Computed values

Formula, Symmetry, System, Functional, Remark, Result, measured
hexagonal YRe₂, "P6₃/mmc, no. 194", same cell size and shape as ZrRe₂, PBE, -, density of states within about 0.4 eV of the Fermi energy 0.728 states/eV per atom, -
PbSiC2, P3m1, -1% biaxial strain in the (10-10) plane, PBE, doubtful, static dielectric constant ε0 15.0, -
1T-HfSe2, P-3m1, +4.5% shear strain between [11-20] and [0001], r²SCAN+rVV10, -, ΔE vs. the undeformed cell 1.758 meV/atom; stress in shear 0.487 GPa, -
tetragonal Ge₂HfZrO₆, "I4mm, no. 107", under 6 GPa, r2SCAN, -, reciprocal of the direction-averaged inverse hole effective mass 0.664 m0, -
β-brass (CuZn), -, -, PBE, without LO-TO splitting, highest optical phonon frequency at Γ 195 1/cm, -
hexagonal InCuSc₂O₄, "P6̄m2, no. 187", -, PBE, -, bulk modulus B 121 GPa, -
orthorhombic Ba₂LaAg₃O₇, "Pmmm, no. 47", same cell size and shape as Ba₂LaCu₃O₇, PBEsol, -, nearest-neighbor distance averaged over all atoms 2.116 Å; mean distance between the Ag site and its first-shell neighbors 1.997 Å, -
ScAs, P63/mmc, started as NiAs type, WC, -, theoretical VBM–CBM gap 0.00 eV, "ScAs (Fm-3m): band gap = 0 eV (metallic, no gap)"
tetragonal BaPbTi₂O₆, "P4mm, no. 99", -, SevenNet-0+D3(BJ) (machine-learned potential), -, mean atomic volume 12.7 Å3/atom, -
trigonal Ti₂Pt₃Se₁₀, "P3̄m1, no. 164", under biaxial strain of -2.4% in the (0001) plane, GFN1-xTB (tight binding), -, mean atomic volume 18.3 Å3/atom, -
tetragonal PbTiO3, P4mm, +2.4% biaxial strain in the (001) plane, GW (G0W0@PBE), -, theoretical lowest direct band-gap energy E_dir 3.460 eV, -
monoclinic NbVO₅, "Cm, no. 8", "[010], [100] shear strain component = +2.25%", PET-OMat-S+D3(BJ) (machine-learned potential), -, ΔE vs. the undeformed cell 0.481 meV/atom; stress in shear 0.494 GPa, -